Simulation summary

When Ba7Cu24ZrO32 (P1) is calculated with PBEsol, the E_f is -1.15 eV atom⁻¹. We ran HSE06 on monoclinic Hg₄SiSe₆ (Cc) and found that its calculated direct gap Eg^dir is 0.73 eV. Experimentally, HfGeTe4 (Cmc21) has a density of 7.35 g/cm³ (orthorhombic, 113 K, X-ray density). When orthorhombic HfGeTe₄ (Cmc2₁) is calculated with r2SCAN+D4, the mass density is 7.00 g/cm^3 and the formation energy with respect to competing phases is -13 meV per atom. We ran r2SCAN on a (022̄1)-oriented surface of rhombohedral CrSi₁₅N₃₂ (R3̄) (remark: may be polar) and found that its surface energy per unit area is 2.25 J/m^2. When orthorhombic Mg₁₆PS₁₅ (Fmm2) is calculated with r2SCANh, the calculated band gap Eg is 1.54 eV. When galenobismutite (PbBi₂S₄) is calculated with r2SCAN+rVV10, the shear modulus is 22 GPa and the modulus of elasticity is 55 GPa. We ran r2SCAN0 on hexagonal Mg₃BN₃ (magnesium boron nitride) (P6₃/mmc) and found that its E_f is -1.04 eV atom⁻¹. When a (130)-oriented surface of orthorhombic KHo₂CuSe₄ (Cmcm) is calculated with r2SCAN+rVV10, the surface energy per unit area is 0.59 J/m^2. When a (010)-oriented surface of orthorhombic SmNiZn₂ (Cmcm) (no spin) is calculated with r2SCAN, the work function Φ is 2.79 eV. When a (110)-oriented surface of tetragonal La₅RuTe₄ (I4/m) is calculated with r2SCAN, the work function Φ is 3.15 eV. We ran r2SCAN on a (101̄0)-oriented surface of hexagonal CaNd₅Mg₃ (P6₃/mcm) and found that its surface energy per unit area is 0.80 J/m^2. When La5PTe4 (I4/mmm) is calculated with r2SCAN+rVV10, the A({001})/A_total from the Wulff construction is 38.9 %. We ran r2SCAN+rVV10 on a (110)-oriented surface of orthorhombic LiSi₂N₃ (Cmc2₁) and found that its surface energy per unit area is 2.05 J/m^2. In experiments on MgRh2O4 (Fd-3m), the volume is 11.08 Å³/atom (diffraction). We ran r2SCAN+rVV10 on spinel MgRh₂O₄ and found that its cell volume per atom is 11.1 A^3/atom. When Mo on As's site in realgar (As4S4) (P21/c) is calculated with the study of a defect (r2SCAN+rVV10, along one configuration coordinate), the FWHM of the defect emission band at room temperature is 0.20 eV and the total Huang-Rhys (HR) factor of the defect centre is 5.5. We ran r2SCAN on hexagonal Zr₅Sb₃O (P6₃/mcm) and found that its elongation of the crystal's equilibrium form is 1, its flatness of the Wulff polyhedron is 1.34, its surface area fraction of the dominant form on the equilibrium crystal shape is 61 %, its area-weighted mean surface energy from the Wulff construction is 1.039 J/m^2, its energy of formation of a 5 nm nanocrystal is -1.059 eV atom⁻¹ and its sphericity of the equilibrium crystal shape is 0.93.